DFT results

NbCoSi in P-62m was studied in GGA-PBEsol, where its shear modulus (Hill average) equals 120.4 GPa, its Young's modulus (Hill average) equals 307.9 GPa, its elastic constant C11 equals 373.1 GPa, its elastic constant C12 equals 146.3 GPa, its elastic constant C13 equals 175.5 GPa and its elastic constant C33 equals 344.9 GPa.

wurtzite AlN in P63mc was studied in GGA-PBEsol, where its shear modulus (Hill average) equals 119.7 GPa, its Young's modulus (Hill average) equals 300.0 GPa, its elastic constant C11 equals 381.1 GPa, its elastic constant C12 equals 137.7 GPa, its elastic constant C13 equals 107.4 GPa and its elastic constant C33 equals 355.6 GPa. Experimentally, it has a shear modulus of 135 GPa (isotropic average of measured elastic constants), a Young's modulus of 320 GPa (ceramic), a C11 of 411 GPa (wurtzite, single crystal, Brillouin scattering), a C12 of 140 GPa, a C13 of 99 GPa and a C33 of 395 GPa (wurtzite).

MgZn5S4Se2 in P3m1 was studied in PET-OMat-S (machine-learned potential), where its shear modulus (Hill average) equals 27.75 GPa, its Young's modulus (Hill average) equals 72.31 GPa, its elastic constant C11 equals 101.8 GPa, its elastic constant C12 equals 45.85 GPa, its elastic constant C13 equals 34.58 GPa and its elastic constant C33 equals 116.9 GPa.

HfZr5N6 in P-6m2 was studied in PET-MAD-S 1.6 (machine-learned potential), where its shear modulus (Hill average) equals 168.5 GPa, its Young's modulus (Hill average) equals 408.8 GPa, its elastic constant C11 equals 474.6 GPa, its elastic constant C12 equals 106.1 GPa, its elastic constant C13 equals 114.2 GPa and its elastic constant C33 equals 523.9 GPa.

Mg3Y6AlIn2 in Immm was studied in PET-OMat-S (machine-learned potential), where its shear modulus (Hill average) equals 29.50 GPa, its Young's modulus (Hill average) equals 74.34 GPa, its highest zone-centre vibration of the computed cell equals 232.2 cm⁻¹, its energy of mixing from MgY2Al and MgY2In in the Fm-3m structure equals -0.587 meV/atom, its Poisson's ratio (Hill average) equals 0.260 and its longitudinal speed of sound in a polycrystal equals 4.454 km/s.

Within PET-OMat-S (machine-learned potential), Ca3Fe2O5 in Immm is found to have a shear modulus (Hill average) of 52.06 GPa, a Young's modulus (Hill average) of 131.7 GPa, a Poisson's ratio (Hill average) of 0.265, a longitudinal speed of sound in a polycrystal of 6.419 km/s, a transverse speed of sound in a polycrystal of 3.630 km/s and an elastic Debye temperature of 509.8 K.

Within PET-OMat-S (machine-learned potential), Ta3NbRh4 in I4/mmm is found to have a shear modulus (Hill average) of 68.97 GPa, a Young's modulus (Hill average) of 187.6 GPa, an elastic constant C11 of 338.5 GPa, an elastic constant C12 of 137.7 GPa, an elastic constant C13 of 181.3 GPa and an elastic constant C33 of 332.6 GPa.

CaAuAl in P-62m was studied in PET-MAD-S 1.6 (machine-learned potential), where its shear modulus (Hill average) equals 31.91 GPa, its Young's modulus (Hill average) equals 82.04 GPa, its elastic constant C11 equals 91.80 GPa, its elastic constant C12 equals 36.86 GPa, its elastic constant C13 equals 53.44 GPa and its elastic constant C33 equals 112.5 GPa.

GaAlAsBi in P3m1 was studied in GGA-PBEsol, where its shear modulus (Hill average) equals 27.11 GPa, its Young's modulus (Hill average) equals 69.60 GPa, its elastic constant C11 equals 93.14 GPa, its elastic constant C12 equals 38.78 GPa, its elastic constant C13 equals 27.51 GPa and its elastic constant C33 equals 109.0 GPa.

Within MACE-MPA-0 (machine-learned potential), HgMn3STe3 in Amm2 (remark: not the ground state) is found to have a shear modulus (Hill average) of 11.43 GPa, a Young's modulus (Hill average) of 31.19 GPa, a Poisson's ratio (Hill average) of 0.364, a longitudinal speed of sound in a polycrystal of 3.218 km/s, a transverse speed of sound in a polycrystal of 1.487 km/s and an elastic Debye temperature of 158.2 K.

Within PET-MAD-S 1.6 (machine-learned potential), Ti2MoSi2 in C2/m (remark: doubtful: it relaxed to a cell whose proportions differ from the given one's by over 8%) is found to have a shear modulus (Hill average) of 44.85 GPa, a Young's modulus (Hill average) of 122.3 GPa, a Poisson's ratio (Hill average) of 0.364, a longitudinal speed of sound in a polycrystal of 6.124 km/s, a transverse speed of sound in a polycrystal of 2.833 km/s and an elastic Debye temperature of 387.6 K.

Within MACE-MPA-0 (machine-learned potential), MgCu3In2 in P-3m1 is found to have a shear modulus (Hill average) of 12.87 GPa, a Young's modulus (Hill average) of 36.53 GPa, an elastic constant C11 of 111.5 GPa, an elastic constant C12 of 68.49 GPa, an elastic constant C13 of 47.56 GPa and an elastic constant C33 of 125.1 GPa.